First-principles data

Sb6WO12 (space group R-3)
functional: LAK
remark: doubtful: it includes the strain energy of another functional's geometry
E<sub>f</sub>: -1.73 eV per atom

MnMoP2 (space group P63/mmc)
functional: PET-OMat-S (machine-learned potential)
B<sub>0</sub>: 167 GPa

lanthanum cobalt phosphide LaCo<sub>2</sub>P (space group Cmmm)
functional: GGA-PBEsol
average DOS within approximately ±0.2 eV of the Fermi level: 0.741 states/eV per atom
spin polarization ratio near the Fermi energy: 14.43 %
largest on-site spin moment: 0.194 Bohr magnetons

H<sub>4</sub>SnNBr<sub>3</sub> (space group R3)
functional: LAK
E<sub>f</sub>: -0.75 eV per atom

Nb-Mo compound NbMo (space group Pm-3m), ε_[110] = -3%, uniaxial
functional: optB88-vdW
average DOS within approximately ±0.2 eV of the Fermi level: 0.598 states/eV per atom
mean Fermi speed: 8.349 10⁵ m/s
strain energy: 9.742 meV/atom
uniaxial tensile stress (negative in compression): -5.976 GPa

C14 Mn<sub>2</sub>Zr (space group P6<sub>3</sub>/mmc), magnetic ordering: ferromagnetic
functional: DFT-LDA
E<sub>f</sub>: -0.21 eV per atom
lab value: Mn2Zr (P63/mmc): formation enthalpy = -74.1 kJ/mol (powder, high-temperature direct synthesis calorimetry)

yttrium gallium lead silicide YGaPbSi (space group P4/mmm)
functional: HSE
average volume per atom: 22.1 Å³ per atom

Cr-Co-Sn compound Cr<sub>2</sub>Co<sub>3</sub>Sn<sub>2</sub> (space group R3m), -1% isotropic strain within the (0001) plane
functional: CHGNet 0.3.0 (machine-learned potential)
average volume per atom: 14.5 Å³ per atom